Computed values

crystal & space group & case & method & remark & result & measured \\
\hline
Ga3Bi(10-10) surface & P63/mmc, No. 194 & 5.7 Å film & PBEsol+D3(BJ) & - & work function φ 4.29 eV & - \\
InAlPSb(11-20) surface & R3m, No. 160 & 6.3 Å film & GGA-PBEsol & - & valence band maximum below the vacuum level 5.02 eV & - \\
MoVSe2Te2 & Pm, No. 6 & - & v2-sregTM & - & magnetization M 0.13 μ_B/atom & - \\
IrCu8 & I4/mmm & neutral C interstitial, 27-atom cell, Ir-rich & MACE-MPA-0 (machine-learned potential) & - & formation enthalpy 1.05 eV & - \\
A15 Nb3Rh & - & Hf_Nb, 1 in 24 & GGA-PBEsol & - & density of electronic states g(E) within roughly 0.4 eV on either side of the Fermi level 0.882 states/eV per atom & - \\
Al7P3As4 & P1 & neutral Al vacancy (site 6 of 7), 28-atom cell & GGA-PBEsol & doubtful & total spin moment per cell 0.444 μB; largest atomic spin magnetic moment 0.083 μB & - \\
ScHfAg4 & P4/mmm, No. 123 & neutral v_Sc, 24-atom cell & HSE & - & density of electronic states g(E) within roughly 0.4 eV on either side of the Fermi level 0.425 states/eV per atom & - \\
Pd6AgAlGa & Fmm2, No. 42 & - & MS2 & - & density of electronic states g(E) within roughly 0.4 eV on either side of the Fermi level 0.377 states/eV per atom & - \\
SnPtO4(100) surface & Cmmm, No. 65 & 6.5 Å film & HSEsol & - & electron affinity (EA) 6.01 eV & - \\
Si4Ge3Sn & C2, No. 5 & C_Sn, 1 in 6 & MACE-MPA-0 (machine-learned potential) & - & substitution energy 1.15 eV & - \\
3R-GaSe & - & vanadium substituting for Ga (site 2 of 2), 12.5% V & LDA+U & - & total spin moment per cell 2.031 μB; largest atomic spin magnetic moment 2.338 μB & - \\
Ni2PO5 & Fddd, No. 70 & neutral v_Ni, 32-atom cell & r²SCAN & - & density of electronic states g(E) within roughly 0.4 eV on either side of the Fermi level 0.284 states/eV per atom; total spin moment per cell 0.027 μB; largest atomic spin magnetic moment 1.660 μB & - \\
Mg4IrPdIn2(11-20) surface & P-6m2, No. 187 & 6.9 Å film & HSE & - & computed bandgap energy 0.00 eV & - \\
YScTi2V2Ir4 & C222, No. 21 & - & r2SCAN+SOC & - & density of electronic states g(E) within roughly 0.4 eV on either side of the Fermi level 0.729 states/eV per atom & - \\
Hf2In5 & - & (100)-cut slab, about 10 Å thick, with Mg for the outermost In & HSE12 & - & computed bandgap energy 0.00 eV & - \\
wurtzite HgSe & - & - & r²SCAN & - & elastic stiffness constant C44 11.24 GPa; Poisson's ratio (Hill) 0.377; polycrystalline longitudinal sound velocity 2.938 km s⁻¹; polycrystalline transverse sound velocity 1.304 km s⁻¹; elastic-constant Debye temperature T_D 141.4 K & HgSe (F-43m): Poisson's ratio = 0.361 (isotropic average of measured elastic constants), Debye temperature = 151 K (from elastic constants, 10 MHz pulse-echo elastic constants) \\
CaScPt2Ga2 & P-3m1 & Nb substituting for Sc, 1 in 6 & PET-OMat-S (machine-learned potential) & - & substitution energy 1.53 eV & - \\
TaNbPt4Al10 & Cmmm, No. 65 & - & GGA-PBEsol & - & formation enthalpy -0.61 eV atom⁻¹ & - \\
SrPtWO6 & P312, No. 149 & - & HSE & - & formation enthalpy -1.86 eV atom⁻¹ & - \\
YRhAuAg & Pmmm, No. 47 & Pt_Au, 1 in 8 & PET-MAD-S 1.6 (machine-learned potential) & - & substitution energy -0.62 eV & - \\
davemaoite (CaSiO3) & Pm-3m, No. 221 & Pd_Ca, 25% Pd & r²SCAN & doubtful: the cells may differ in a second way, such as a distortion that only some of them made, so their differences needn't come from the stated change & unit cell dimension a 3.585 Å; doped-site bond distance d_avg, averaged over the 12 nearest neighbours 2.569 Å; volume change per atom 0.855 % & - \\
YTi2Ir2(100) surface & I4/mmm, No. 139 & 4.2 Å film & r2SCAN+SOC & - & surface energy per unit area 1.82 J/m^2 & - \\
Sc3Zn4SnSi & P-6, No. 174 & - & HSE & - & computed bandgap energy 0.00 eV & - \\
AuCoS2(11-20) surface & P63/mmc, No. 194 & 6.6 Å film & HSEsol & - & electron affinity (EA) 4.99 eV & - \\